According to PET-OMat-S (machine-learned potential), the cesium zinc bromide CsZnBr3 (space group P6_3/mmc, #194) has a cell volume per atom of 34.3 Å^3/atom.
At the DFT (LDA) level, MgGeAs2 (space group I-42d, #122) shows a cell volume per atom of 24.0 Å^3/atom.
At the DFT-PBEsol level, Hg4STe3 (space group Fmm2) shows a cell volume per atom of 32.1 Å^3/atom.
According to PET-OMAD-S+D3(BJ) (machine-learned potential), ordered In0.25Ga0.75Se (space group P2_1/m, #11) has a cell volume per atom of 24.0 Å^3/atom.
According to PET-OMat-S (machine-learned potential), B2 TiRu has a cell volume per atom of 14.6 Å^3/atom. Experiment gives it a volume of 14.42 Å³/atom (diffraction).
According to LAK, La2ScAlO6 (space group R-3) has a cell volume per atom of 12.4 Å^3/atom.
At the DFT-PBE level, InGaP2 (space group Cm) shows a cell volume per atom of 23.5 Å^3/atom.
According to PET-OMat-S (machine-learned potential), FePd2Co3Ni3 intermetallic (space group P31m, #157) has a cell volume per atom of 11.9 Å^3/atom.
At the PET-MAD-S 1.6 (machine-learned potential) level, the thallium lead iodide TlPbI3 (space group Cmcm, #63) shows a cell volume per atom of 42.2 Å^3/atom. Experiment gives TlPbI3 (Cmcm) a volume of 40.81 Å³/atom (diffraction).
According to PET-MAD-S 1.6 (machine-learned potential), the strontium tantalum niobium carbide SrTaNb2C6 (space group Cm, #8) has a cell volume per atom of 12.5 Å^3/atom.
At the DFT (LDA) level, the gallium antimonide GaSb shows a cell volume per atom of 28.1 Å^3/atom.
At the MACE-MPA-0 (machine-learned potential) level, La2TaAsO8 (space group Cm, #8) shows a cell volume per atom of 13.2 Å^3/atom.
According to SevenNet-0 (machine-learned potential), Na6I5Cl (space group C2/m) has a cell volume per atom of 32.5 Å^3/atom.
According to rev-vdW-DF2, ordered GaTe0.5Se0.5 (space group P6_3mc, #186) has a cell volume per atom of 27.9 Å^3/atom.
At the SevenNet-0 (machine-learned potential) level, the titanium molybdenum carbide TiMoC (space group I-4m2, #119) shows a cell volume per atom of 12.8 Å^3/atom.
According to DFT-PBE, K2Na2Pb2PN3 (space group Fmm2) has a cell volume per atom of 24.0 Å^3/atom.